First-principles data

Experimentally, CdS (F-43m) has a formation enthalpy of -148 kJ/mol (give or take 0.022, at 298 K, by oxide melt solution calorimetry). According to DFT-LDA, zinc-blende CdS in F-43m has a formation energy of -0.68 eV per atom.

At the PBE+D3(BJ) level, monoclinic NbMoS2Se2 in Cm shows a formation energy of -0.93 eV per atom.

At the optB86b-vdW level, orthorhombic copper peroxide in Cmcm shows a calculated band gap of 0.00 eV.

According to PBE+D3(BJ), trigonal W2SSe3 in P3m1 (-1% uniaxial deformation along [1-100]) has a static dielectric constant of 13.0.